Computed values

| compound | space group | case | measured | theory | remark | result |
|---|---|---|---|---|---|---|
| Rh | P63/mmc | +1% biaxial strain in the (0001) plane | unstrained Rh (Fm-3m): resistivity = 4.3 μΩ cm (273 K, residual resistivity subtracted), resistivity = 4.33 μΩ cm (273 K), electron–phonon coupling constant = 0.27 (empirical, from tunnelling, Tc and specific heat) | r²SCAN | - | phonon-induced electrical resistivity parallel to the basal plane at room temperature 9.210 μΩ-cm; e-ph resistivity at room temperature (I ∥ c) 8.395 μΩ-cm; total EPC strength λ 0.481; conduction-electron mean free path at room temperature 5.158 nm |
| BaCu$_3$ intermetallic | R$\bar{3}$m, #166 | - | - | GGA-PBEsol | - | phonon-induced electrical resistivity parallel to the basal plane at room temperature 17.59 μΩ-cm; e-ph resistivity at room temperature (I ∥ c) 64.61 μΩ-cm; total EPC strength λ 0.336; conduction-electron mean free path at room temperature 7.862 nm |
| BaPt$_2$Zn$_4$ intermetallic | I4/mmm, #139 | - | - | r²SCAN | - | phonon-induced electrical resistivity parallel to the basal plane at room temperature 25.80 μΩ-cm; e-ph resistivity at room temperature (I ∥ c) 41.54 μΩ-cm; total EPC strength λ 0.635; conduction-electron mean free path at room temperature 4.991 nm |
| Ru$_2$Co intermetallic | P$\bar{6}$2m, #189 | - | - | r²SCAN | - | phonon-induced electrical resistivity parallel to the basal plane at room temperature 34.87 μΩ-cm; e-ph resistivity at room temperature (I ∥ c) 20.24 μΩ-cm; total EPC strength λ 0.531; conduction-electron mean free path at room temperature 3.457 nm |
| WTi4C5 | I4/m | - | - | r²SCAN | - | phonon-induced electrical resistivity parallel to the basal plane at room temperature 26.34 μΩ-cm; e-ph resistivity at room temperature (I ∥ c) 27.16 μΩ-cm; total EPC strength λ 0.546; conduction-electron mean free path at room temperature 5.464 nm |
| PtGe | P4/nmm | - | - | GGA-PBEsol | - | phonon-induced electrical resistivity parallel to the basal plane at room temperature 11.49 μΩ-cm; e-ph resistivity at room temperature (I ∥ c) 10.54 μΩ-cm; total EPC strength λ 0.202; conduction-electron mean free path at room temperature 20.14 nm |
| SrAu$_2$Al$_2$ intermetallic | I4/mmm, #139 | - | - | GGA-PBEsol | - | phonon-induced electrical resistivity parallel to the basal plane at room temperature 13.36 μΩ-cm; e-ph resistivity at room temperature (I ∥ c) 25.98 μΩ-cm; total EPC strength λ 0.526; conduction-electron mean free path at room temperature 7.706 nm |
| Ru$_2$Cu intermetallic | I4/mmm, #139 | - | - | GGA-PBEsol | - | phonon-induced electrical resistivity parallel to the basal plane at room temperature 5.735 μΩ-cm; e-ph resistivity at room temperature (I ∥ c) 10.57 μΩ-cm; conduction-electron mean free path at room temperature 11.00 nm |
| MoB$_3$ (molybdenum triboride) | R$\bar{3}$m, #166 | - | - | r²SCAN | - | phonon-induced electrical resistivity parallel to the basal plane at room temperature 20.25 μΩ-cm; e-ph resistivity at room temperature (I ∥ c) 19.70 μΩ-cm; total EPC strength λ 0.251; conduction-electron mean free path at room temperature 17.15 nm |
| CaScTaAu$_2$ intermetallic | I$\bar{4}$m2, #119 | - | - | GGA-PBEsol | doubtful | phonon-induced electrical resistivity parallel to the basal plane at room temperature 162.2 μΩ-cm; e-ph resistivity at room temperature (I ∥ c) 166.1 μΩ-cm; total EPC strength λ 0.436; conduction-electron mean free path at room temperature 3.177 nm |
| Ag$_2$Cu intermetallic | I4/mmm, #139 | - | - | GGA-PBEsol | - | phonon-induced electrical resistivity parallel to the basal plane at room temperature 2.339 μΩ-cm; e-ph resistivity at room temperature (I ∥ c) 2.241 μΩ-cm; total EPC strength λ 0.150; conduction-electron mean free path at room temperature 36.98 nm |
| yttrium gallium telluride Y$_2$GaTe | R$\bar{3}$m, #166 | - | - | r²SCAN | - | phonon-induced electrical resistivity parallel to the basal plane at room temperature 36.94 μΩ-cm; e-ph resistivity at room temperature (I ∥ c) 100.5 μΩ-cm; total EPC strength λ 0.381; conduction-electron mean free path at room temperature 5.973 nm |
| TaTi$_5$C$_3$N$_3$ | P4mm, #99 | - | - | r²SCAN | - | phonon-induced electrical resistivity parallel to the basal plane at room temperature 24.88 μΩ-cm; e-ph resistivity at room temperature (I ∥ c) 25.61 μΩ-cm; total EPC strength λ 0.722; conduction-electron mean free path at room temperature 4.166 nm |
| ZrTi3N4 | I4/mmm | - | - | r²SCAN | - | phonon-induced electrical resistivity parallel to the basal plane at room temperature 23.12 μΩ-cm; e-ph resistivity at room temperature (I ∥ c) 21.09 μΩ-cm; total EPC strength λ 0.905; conduction-electron mean free path at room temperature 2.989 nm |
| Pd$_3$Pt intermetallic | I4/mmm, #139 | - | - | r²SCAN | - | phonon-induced electrical resistivity parallel to the basal plane at room temperature 12.67 μΩ-cm; e-ph resistivity at room temperature (I ∥ c) 14.92 μΩ-cm; total EPC strength λ 0.473; conduction-electron mean free path at room temperature 5.458 nm |
| nickel gallium silicide Ni$_2$GaSi | P4/mmm, #123 | - | - | r²SCAN | - | phonon-induced electrical resistivity parallel to the basal plane at room temperature 10.36 μΩ-cm; e-ph resistivity at room temperature (I ∥ c) 14.43 μΩ-cm; total EPC strength λ 0.365; conduction-electron mean free path at room temperature 10.86 nm |
| Sc$_3$NiCu$_2$ intermetallic | P4/mmm, #123 | at the lattice parameters of Sc$_3$NiZn$_2$ | - | r²SCAN | - | phonon-induced electrical resistivity parallel to the basal plane at room temperature 21.98 μΩ-cm; e-ph resistivity at room temperature (I ∥ c) 34.15 μΩ-cm; total EPC strength λ 0.486; conduction-electron mean free path at room temperature 3.965 nm |
| LaZnSi | P-6m2 | - | - | r²SCAN | - | phonon-induced electrical resistivity parallel to the basal plane at room temperature 55.92 μΩ-cm; e-ph resistivity at room temperature (I ∥ c) 124.2 μΩ-cm; total EPC strength λ 0.689; conduction-electron mean free path at room temperature 3.140 nm |
| NbNiGe | P4/nmm | - | - | r²SCAN | - | phonon-induced electrical resistivity parallel to the basal plane at room temperature 51.11 μΩ-cm; e-ph resistivity at room temperature (I ∥ c) 19.74 μΩ-cm; total EPC strength λ 0.383; conduction-electron mean free path at room temperature 4.006 nm |
| W3Mo2C5 | P-6m2 | - | - | r²SCAN | - | phonon-induced electrical resistivity parallel to the basal plane at room temperature 10.21 μΩ-cm; e-ph resistivity at room temperature (I ∥ c) 13.51 μΩ-cm; total EPC strength λ 0.169; conduction-electron mean free path at room temperature 22.72 nm |
| HfW$_3$ intermetallic | P4/mmm, #123 | at the lattice parameters of HfNb$_3$ | - | GGA-PBEsol | - | phonon-induced electrical resistivity parallel to the basal plane at room temperature 13.91 μΩ-cm; e-ph resistivity at room temperature (I ∥ c) 15.01 μΩ-cm; total EPC strength λ 0.606; conduction-electron mean free path at room temperature 5.896 nm |
| scandium gold gallium silicide Sc$_3$AuGa$_3$Si$_2$ | P$\bar{6}$2m, #189 | - | - | r²SCAN | - | phonon-induced electrical resistivity parallel to the basal plane at room temperature 66.20 μΩ-cm; e-ph resistivity at room temperature (I ∥ c) 137.1 μΩ-cm; total EPC strength λ 1.060; conduction-electron mean free path at room temperature 2.343 nm |
| HfZrCSe | R3m | on the lattice of HfZrCS | - | r²SCAN | doubtful | phonon-induced electrical resistivity parallel to the basal plane at room temperature 23.52 μΩ-cm; e-ph resistivity at room temperature (I ∥ c) 52.10 μΩ-cm; total EPC strength λ 0.074; conduction-electron mean free path at room temperature 36.47 nm |
| BaCuSi | P-6m2 | - | - | r²SCAN | - | phonon-induced electrical resistivity parallel to the basal plane at room temperature 21.70 μΩ-cm; e-ph resistivity at room temperature (I ∥ c) 308.0 μΩ-cm; total EPC strength λ 0.488; conduction-electron mean free path at room temperature 6.215 nm |
| Zr2PdPt3Al2 | P3m1 | - | - | r²SCAN | - | phonon-induced electrical resistivity parallel to the basal plane at room temperature 25.05 μΩ-cm; e-ph resistivity at room temperature (I ∥ c) 59.45 μΩ-cm; total EPC strength λ 0.459; conduction-electron mean free path at room temperature 5.216 nm |
| Ti3Al | I4/mmm | on the lattice of Ti3In | unstrained Ti3Al (P63/mmc): resistivity = 118 μΩ cm (295 K), resistivity = 210 μΩ cm | GGA-PBEsol | - | phonon-induced electrical resistivity parallel to the basal plane at room temperature 45.04 μΩ-cm; e-ph resistivity at room temperature (I ∥ c) 132.8 μΩ-cm; total EPC strength λ 0.453; conduction-electron mean free path at room temperature 2.595 nm |
| Mg6LaSc | P4/mmm | - | - | r²SCAN | - | phonon-induced electrical resistivity parallel to the basal plane at room temperature 19.57 μΩ-cm; e-ph resistivity at room temperature (I ∥ c) 24.29 μΩ-cm; total EPC strength λ 0.294; conduction-electron mean free path at room temperature 8.257 nm |
| LaMg$_2$Ag$_4$ intermetallic | I4/mmm, #139 | - | - | r²SCAN | - | phonon-induced electrical resistivity parallel to the basal plane at room temperature 20.67 μΩ-cm; e-ph resistivity at room temperature (I ∥ c) 17.66 μΩ-cm; total EPC strength λ 0.418; conduction-electron mean free path at room temperature 7.480 nm |
| trigonal barium silicide | - | ε$_{biax}$ = -0.75% in the (0001) plane | - | r²SCAN | - | phonon-induced electrical resistivity parallel to the basal plane at room temperature 27.44 μΩ-cm; e-ph resistivity at room temperature (I ∥ c) 45.62 μΩ-cm; total EPC strength λ 0.337; conduction-electron mean free path at room temperature 9.389 nm |
| RhPt3 | P4/mmm | - | - | r²SCAN | - | phonon-induced electrical resistivity parallel to the basal plane at room temperature 11.79 μΩ-cm; e-ph resistivity at room temperature (I ∥ c) 13.86 μΩ-cm; total EPC strength λ 0.626; conduction-electron mean free path at room temperature 3.929 nm |
| SrAu$_2$Cd intermetallic | R$\bar{3}$m, #166 | - | - | r²SCAN | - | phonon-induced electrical resistivity parallel to the basal plane at room temperature 9.481 μΩ-cm; e-ph resistivity at room temperature (I ∥ c) 32.76 μΩ-cm; total EPC strength λ 0.380; conduction-electron mean free path at room temperature 11.65 nm |
| BaMgCu2Si2 | P-3m1 | - | - | r²SCAN | - | phonon-induced electrical resistivity parallel to the basal plane at room temperature 21.42 μΩ-cm; e-ph resistivity at room temperature (I ∥ c) 46.36 μΩ-cm; total EPC strength λ 0.566; conduction-electron mean free path at room temperature 6.239 nm |